First-principles data

Formula & Symmetry & Functional & V/N [Å³/atom] & experimental value \\
\hline
paraelectric LN & R-3c & PET-MAD-S 1.6 (machine-learned potential) & 10.6 & volume 10.29 Å³/atom (diffraction) \\